DFT results

PrPt in Pnma, #62 / revPBE+D3 / atomic volume 24 A^3/atom
B20 CrSi / PET-OMATPES (a learned potential that was trained on r2SCAN), at its own relaxed structure and not DFT's / atomic volume 12 A^3/atom [experimental value: volume 12.33 Å³/atom (diffraction)]
Pb5S2I6 in C2/m / LDA / atomic volume 33 A^3/atom [experimental value: volume 35.26 Å³/atom (diffraction)]
Y2Mo4O15 in P21/c / BEEF-vdW / atomic volume 17 A^3/atom [experimental value: volume 15.79 Å³/atom (293 K, diffraction)]
Pd3P2S8 in P-3m1, #164 / PBE / atomic volume 27 A^3/atom [experimental value: volume 22.54 Å³/atom (diffraction)]
orthorhombic perovskite NaOsO3 / PBE / atomic volume 11 A^3/atom
Cs2Hg3I8 in Cm, #8 / PBEsol / atomic volume 45 A^3/atom [experimental value: volume 45.23 Å³/atom (294 K, diffraction)]
Ba5(BO3)3F in Pnma / BEEF-vdW / atomic volume 17 A^3/atom [experimental value: volume 16.12 Å³/atom (293 K, diffraction)]
In4Te3 in Pnnm, #58 / r2SCAN+rVV10 / atomic volume 32 A^3/atom [experimental value: volume 31.62 Å³/atom (diffraction)]
tetragonal CsPb2Br5 in I4/mcm / LAK / atomic volume 36 A^3/atom
K2PdSe10 in Pbam / revPBE+D3 / atomic volume 27 A^3/atom
ZrSeS in P3m1 / OFR2 / atomic volume 24 A^3/atom
chalcopyrite AgGaSe2 / PBEsol / atomic volume 24 A^3/atom [experimental value: volume 24.42 Å³/atom (diffraction)]
Ca2CuO3 in Immm / PBEsol / atomic volume 12 A^3/atom [experimental value: volume 12.56 Å³/atom (diffraction)]
B2 TiFe / LAK / atomic volume 15 A^3/atom [experimental value: volume 13.18 Å³/atom (diffraction)]
almandine garnet Fe3Al2Si3O12 / PBEsol, at 300 K with vibrations, on the crystal relaxed again in that / atomic volume 10 A^3/atom [experimental value: volume 9.54 Å³/atom (100 K, diffraction)]
KY(TeO3)2 in Pnma, #62 / HSE06 / atomic volume 18 A^3/atom [experimental value: volume 17.39 Å³/atom (298 K, diffraction)]
rocksalt ThC / AM05 / atomic volume 19 A^3/atom
Cs2CrO4 in Pnma, #62 / r2SCANh / atomic volume 21 A^3/atom [experimental value: volume 20.71 Å³/atom (diffraction)]
half-Heusler DyNiSb / RPBE / atomic volume 22 A^3/atom [experimental value: volume 20.92 Å³/atom (diffraction)]
NaCl-type ThN / vdW-DF-cx / atomic volume 17 A^3/atom [experimental value: volume 17.07 Å³/atom (diffraction)]
LuRh2 Laves phase / BEEF-vdW / atomic volume 18 A^3/atom [experimental value: volume 16.58 Å³/atom (diffraction)]
CdSb in Pbca, #61 / PBE / atomic volume 30 A^3/atom [experimental value: volume 28.46 Å³/atom (diffraction)]
Ti2InC MAX phase / HSE06 / atomic volume 15 A^3/atom